First-principles data

Calculations on Co<sub>3</sub>Hf<sub>2</sub>Y [P4/mmm] with EV93 yield a spin polarization near the Fermi level of 33.96 %.
With rVV10, we obtain for TaS2 [Fmm2] (started as Cmm2) a DOS near E<sub>F</sub> (about ±0.4 eV) of 0.655 states/eV per atom and a relative total energy (Fmm2 phase taken as zero) of 0.52 meV atom⁻¹.
With DFT-PBEsol, we obtain for Cu<sub>5</sub>Zn<sub>2</sub>Ni [Pmmm] a heat of formation of -0.06 eV per atom.
Calculations on In<sub>2</sub>CS [I-42d] with MS2 yield a harmonic mean of the directional hole effective masses of 0.190 mₑ.
With SG4, we obtain for beta-Mn-type Al<sub>2</sub>Mo<sub>3</sub>C (uniaxial ε_[111] = +1.6%, ε<sub>⊥</sub> = 0) a calculated bandgap of 0.00 eV. Measurements on unstrained Al2Mo3C (P4132) find a band gap of 0 eV (a metal, no gap).
With MS0, we obtain for AlNi<sub>7</sub>Ge<sub>2</sub> [I4/mmm] (under biaxial strain of +1.5% in the (001) plane) a DOS near E<sub>F</sub> (about ±0.2 eV) of 0.458 states/eV per atom.
With SevenNet-l3i5 (machine-learned potential), we obtain for BiScTe<sub>3</sub> [P-1] a heat of formation of -0.71 eV per atom.
With DFT-PBEsol, we obtain for VZrHf<sub>2</sub>N<sub>4</sub> [Pmmm] (pressurized to 12 GPa) (remark: doubtful: the cells may be in different spin or electronic states, so their differences needn't come from the stated change) a net magnetic moment μ of 0.00 μB per atom.